Calculated properties

At the HSEsol level, Na3Li(SO4)2·6H2O (space group R3c, No. 161) shows a calculated minimum direct energy gap of 7.19 eV.
According to r2SCANh, cotunnite-type BaBr2 (using the r2SCAN-rVV10 relaxed structure) has a calculated minimum direct energy gap of 5.37 eV.
According to PBE+D3, AlVTe2O8 (space group P21/c) has a calculated minimum direct energy gap of 2.62 eV. In the lab, it shows a band gap of 2.9 eV (UV-vis diffuse reflectance).
According to r2SCAN0, monoclinic MgWO4 has a calculated minimum direct energy gap of 6.15 eV. When MgWO4 (P2/c) is measured, the band gap is 4.06 eV (wolframite, direct, optical absorption).
At the HSE06+D3 level, CdSiP2 (space group I-42d, No. 122) shows a calculated minimum direct energy gap of 1.93 eV. When CdSiP2 (I-42d) is measured, the smallest direct gap is 2.71 eV (chalcopyrite, 90 K, thermoreflectance).
At the HSE06 with spin-orbit coupling level, orthorhombic V2O5 (space group Pmmn, No. 59) (using the r2SCAN-rVV10 relaxed structure) shows a calculated minimum direct energy gap of 3.63 eV. Experimentally, V2O5 (Pmmn) has a smallest direct gap of 2.3 eV (powder, diffuse reflectance).
At the DFT (r2SCAN) level, RbSb (space group P212121) shows a calculated minimum direct energy gap of 0.81 eV. Experiment gives RbSb (P212121) a band gap of 0.88 eV.
At the HSE06 with spin-orbit coupling level, SrBi2O6 (space group P-31m) (on the r2SCAN structure) shows a calculated minimum direct energy gap of 2.94 eV.
According to GLLB-SC, inverse spinel MgIn2S4 (space group Imma, No. 74) (r2SCAN-optimized structure) has a calculated minimum direct energy gap of 2.31 eV.
At the r2SCAN, corrected for spin-orbit coupling level, FeSi-type OsSi (space group P2_13, No. 198) shows a calculated minimum direct energy gap of 0.36 eV. In the lab, OsSi (P213) shows a band gap of 0.34 eV (cubic).
At the hybrid DFT (HSE06) level, CaGa2O4 (space group Pna2_1, No. 33) shows a calculated minimum direct energy gap of 4.86 eV.
At the DD-r2SCANH with spin-orbit coupling level, ZnO (r2SCAN-optimized structure) shows a calculated minimum direct energy gap of 3.32 eV. Experimentally, it has a band gap of 3.3 eV (hexagonal).
At the r2SCAN0 level, CdTe (using the r2SCAN-rVV10 relaxed structure) shows a calculated minimum direct energy gap of 2.47 eV. In the lab, CdTe (F-43m) shows a band gap of 1.44 eV (β, 300 K).
At the hybrid DFT (HSE06) level, alpha-BaZn2As2 shows a calculated minimum direct energy gap of 0.84 eV.
According to r2SCANh, KTP-type TlTiO(PO4) has a calculated minimum direct energy gap of 3.83 eV.
According to r2SCANh, rock-salt SrTe has a calculated minimum direct energy gap of 3.43 eV. As measured, SrTe (Fm-3m) has a smallest direct gap of 3.6 eV (optical spectroscopy).
According to SCAN, TlInP2Se6 (space group P-1, No. 2) has a calculated minimum direct energy gap of 1.91 eV.
At the B3LYP level, Cs2CdSn3Se8 (space group P2_12_12_1, No. 19) (using the r2SCAN-rVV10 relaxed structure) (remark: it relaxed far from the starting structure) shows a calculated minimum direct energy gap of 2.30 eV. Experimentally, it has a band gap of 2.16 eV (orthorhombic).
At the CAM-B3LYP level, orthorhombic SiP (using the r2SCAN-rVV10 relaxed structure) shows a calculated minimum direct energy gap of 4.71 eV. Experiment gives it a band gap of 1.71 eV.
At the LC-ωPBE level, RuIn3 (space group P4_2/mnm, No. 136) (r2SCAN-optimized structure) shows a calculated minimum direct energy gap of 4.84 eV.
According to HSE06 with spin-orbit coupling, CoSb3 (space group Im-3) (on the r2SCAN structure) has a calculated minimum direct energy gap of 0.75 eV. Measurements on it find a band gap of 0.03 eV (skutterudite, ultraviolet photoemission spectroscopy).
At the HSE06+D3 level, monoclinic perovskite BiMnO3 (space group C2/c, No. 15) shows a calculated minimum direct energy gap of 2.04 eV. Experimentally, BiMnO3 (C2/c) has a band gap of 0.9 eV (monoclinic distorted perovskite, powder, soft X-ray emission and absorption).
At the G0W0@r2SCAN, plus r2SCAN's shift by spin-orbit coupling level, spinel CdIn2S4 (r2SCAN-optimized structure) shows a calculated minimum direct energy gap of 2.47 eV. In experiments on CdIn2S4 (Fd-3m), the smallest direct gap is 2.62 eV (spinel, 300 K, allowed transition, optical).
According to HSE06, corrected for spin-orbit coupling, Os2Si3 (space group Pbcn, No. 60) has a calculated minimum direct energy gap of 1.40 eV. In experiments on it, the band gap is 2.3 eV (direct, approximate).
According to HSE06+D3, BaCoF4 (space group Cmc2_1, No. 36) has a calculated minimum direct energy gap of 5.13 eV.
At the revPBE level, Ca2CuO3 (space group Immm, No. 71) shows a calculated minimum direct energy gap of 0.52 eV.
At the PBE+D3 level, Pb2O3 (space group P2_1/c, No. 14) shows a calculated minimum direct energy gap of 1.16 eV.
At the r2SCANh level, galena (PbS) (using the r2SCAN-rVV10 relaxed structure) shows a calculated minimum direct energy gap of 0.96 eV. Experimentally, it has a smallest direct gap of 0.41 eV (rocksalt, 300 K, direct).
At the B3LYP level, K2AgVS4 (space group Fddd, No. 70) (using the r2SCAN-rVV10 relaxed structure) shows a calculated minimum direct energy gap of 2.77 eV.
At the B3LYP level, K2FeGe3Se8 (space group P2_1, No. 4) (remark: it relaxed far from the starting structure) shows a calculated minimum direct energy gap of 2.57 eV. As measured, K2FeGe3Se8 (P21) has a band gap of 1.95 eV (monoclinic).
At the r2SCAN0 level, wurtz-kesterite Li2ZnSnSe4 (r2SCAN-optimized structure) shows a calculated minimum direct energy gap of 3.48 eV. Measurements on it find a band gap of 2.0 eV (monoclinic).
At the CAM-B3LYP level, Rb3Sb2Br9 (space group P-3m1, No. 164) (using the r2SCAN-rVV10 relaxed structure) shows a calculated minimum direct energy gap of 4.72 eV. When it is measured, the optical gap is 2.48 eV.